According to LDA, LaCoZn3 (Pm-3m, cubic) (at 15 GPa) has a density of states N(E) averaged over approximately EF ± 0.2 eV of 0.747 states/eV per atom. At the rSCAN level, Re2GaC (P6_3/mmc, hexagonal) shows a density of states N(E) averaged over approximately EF ± 0.2 eV of 0.765 states/eV per atom. At the r2SCAN+rVV10 level, WSbBi (I4/mmm, tetragonal) (+1.6% uniaxial strain along [001], other dimensions held) shows a density of states N(E) averaged over approximately EF ± 0.2 eV of 0.396 states/eV per atom, an energy difference ΔE with respect to the unstrained lattice of 0.953 meV per atom and a tension-positive uniaxial stress of 0.916 GPa. According to PBEsol, Sc4SeTe2 (R-3m, rhombohedral) (+1% biaxial strain in the (11-20) plane) has a density of states N(E) averaged over approximately EF ± 0.2 eV of 1.044 states/eV per atom, an energy difference ΔE with respect to the unstrained lattice of 1.909 meV per atom and a mean biaxial stress (tension positive) of 1.329 GPa. According to GW (G₀W₀@PBEsol), I (I4/mmm) (at 4 GPa) has a density of states N(E) averaged over approximately EF ± 0.2 eV of 0.435 states/eV per atom and an average Fermi velocity of 13.86 10⁵ m/s. At the MGGAC level, Fe2Pt (C2/m, monoclinic) (at 3 GPa) shows a density of states N(E) averaged over approximately EF ± 0.2 eV of 0.634 states/eV per atom, a spin polarisation of the electronic states near the Fermi level of -58.55 % and a maximum local spin moment of 3.091 Bohr magnetons. At the HSEsol level, UGe2 (Cmmm) (+4.5% biaxial strain in the (100) plane) shows a density of states N(E) averaged over approximately EF ± 0.2 eV of 0.425 states/eV per atom, a spin polarisation of the electronic states near the Fermi level of 9.49 % and a maximum local spin moment of 1.817 Bohr magnetons. Measurements on unstrained UGe2 (orthorhombic, Cmmm) find an ordered moment of 1.5 μB (single crystal, for U). At the HLE17 level, Hf5Ni3 (P4/mmm, tetragonal) (on the lattice of Ti5Ni3) shows a density of states N(E) averaged over approximately EF ± 0.2 eV of 0.896 states/eV per atom. At the PBEsol level, D023 MnPd3 (I4/mmm, tetragonal) (-2% biaxial strain in the (100) plane) shows a density of states N(E) averaged over approximately EF ± 0.2 eV of 0.916 states/eV per atom, a spin polarisation of the electronic states near the Fermi level of 2.13 %, a maximum local spin moment of 3.829 Bohr magnetons, an energy difference ΔE with respect to the unstrained lattice of 6.105 meV per atom and a mean biaxial stress (tension positive) of -3.720 GPa. Experimentally, unstrained MnPd3 (I4/mmm) has an ordered moment of 4 μB (powder, for Mn, neutron diffraction). According to SCAN+rVV10, Co5Ni3 (Cmmm) (+1.5% uniaxial strain along [100]) (remark: doubtful: the run may have ended in a false, metastable or unconverged electronic or spin state) has a density of states N(E) averaged over approximately EF ± 0.2 eV of 0.807 states/eV per atom, a spin polarisation of the electronic states near the Fermi level of -66.77 % and a maximum local spin moment of 1.978 Bohr magnetons. At the optB88-vdW level, NiAg5In4 (C2/m) shows a density of states N(E) averaged over approximately EF ± 0.2 eV of 0.438 states/eV per atom. At the PBEsol level, CuIn5 (P4/mmm, tetragonal) (-3% biaxial strain in the (100) plane) shows a density of states N(E) averaged over approximately EF ± 0.2 eV of 0.428 states/eV per atom, an energy difference ΔE with respect to the unstrained lattice of 7.784 meV per atom and a mean biaxial stress (tension positive) of -2.043 GPa.